{"compound": "TlPbI3", "space_group": "Pm-3m", "system": "at 4 GPa", "method": "DFT (PBE)", "remark": "without LO-TO splitting", "highest optical phonon frequency at Γ [cm⁻¹]": 135}
{"compound": "rutile tin dioxide", "system": "+0.75% axial strain in the [001] direction", "method": "DFT (PBE)", "remark": "without LO-TO splitting", "highest optical phonon frequency at Γ [cm⁻¹]": 705, "experiment": "unstrained SnO2 (rutile, P42/mnm): highest zone-centre phonon = 779.2 cm⁻¹ (powder, Raman)"}
{"compound": "CaTiO3", "space_group": "P4mm", "method": "SevenNet-l3i5+D3(BJ) (machine-learned potential)", "remark": "without LO-TO splitting", "highest optical phonon frequency at Γ [cm⁻¹]": 639}
{"compound": "Al₄As₂PSb", "space_group": "P3m1, No. 156", "system": "with the lattice vectors of Ga₄PAs₂Sb", "method": "PET-MAD-S 1.6 (machine-learned potential)", "remark": "without LO-TO splitting", "highest optical phonon frequency at Γ [cm⁻¹]": 433}
{"compound": "GaAlBi2", "space_group": "P-4m2", "system": "-2% uniaxial strain along [001]", "method": "PET-OMat-S+D3(BJ) (machine-learned potential)", "remark": "without LO-TO splitting", "highest optical phonon frequency at Γ [cm⁻¹]": 297}
{"compound": "AlIn₃Pd₂", "space_group": "Cmmm, No. 65", "method": "PET-OMat-S (machine-learned potential)", "remark": "without LO-TO splitting", "highest optical phonon frequency at Γ [cm⁻¹]": 219}
{"compound": "As₃GaIn₃Sb", "space_group": "Pmm2, No. 25", "method": "r2SCAN meta-GGA", "remark": "without LO-TO splitting", "highest optical phonon frequency at Γ [cm⁻¹]": 235}
{"compound": "IPZn₂", "space_group": "R-3m, No. 166", "method": "MACE-MPA-0 (machine-learned potential)", "remark": "without LO-TO splitting", "highest optical phonon frequency at Γ [cm⁻¹]": 194}
{"compound": "AsHLi₄", "space_group": "I4₁/a, No. 88", "method": "PBE+D3", "remark": "without LO-TO splitting", "highest optical phonon frequency at Γ [cm⁻¹]": 1014}
{"compound": "Se₃TeW₂", "space_group": "Pmc2₁, No. 26", "method": "PET-OMat-S+D3(BJ) (machine-learned potential)", "remark": "without LO-TO splitting", "highest optical phonon frequency at Γ [cm⁻¹]": 292}
{"compound": "tin disulfide (SnS₂)", "space_group": "Fd-3m, No. 227", "method": "DFT (PBE)", "remark": "without LO-TO splitting", "highest optical phonon frequency at Γ [cm⁻¹]": 304, "experiment": "SnS2 (P-3m1): highest zone-centre phonon = 339 cm⁻¹ (single crystal, room-temperature far-infrared reflectivity)"}
{"compound": "BBr₂O₃RbZn₂", "space_group": "R32, No. 155", "method": "AM05", "remark": "without LO-TO splitting", "highest optical phonon frequency at Γ [cm⁻¹]": 1267}
{"compound": "lanthanum oxide (La₂O₃)", "space_group": "P-3m1, No. 164", "method": "DFT (PBE)", "remark": "without LO-TO splitting", "highest optical phonon frequency at Γ [cm⁻¹]": 426, "experiment": "highest zone-centre phonon = 408 cm⁻¹ (single crystal, Raman spectroscopy)"}
{"compound": "HfNbSi₄Zr₂", "space_group": "Pmmm, No. 47", "method": "PET-MAD-S 1.6 (machine-learned potential)", "remark": "without LO-TO splitting", "highest optical phonon frequency at Γ [cm⁻¹]": 346}
{"compound": "hcp thallium", "method": "PET-OMAD-S (machine-learned potential)", "remark": "without LO-TO splitting", "highest optical phonon frequency at Γ [cm⁻¹]": 80}
{"compound": "GeO₆Sc₂Zn", "space_group": "P-6m2, No. 187", "method": "rigid-ion Morse (force field)", "remark": "without LO-TO splitting", "highest optical phonon frequency at Γ [cm⁻¹]": 839}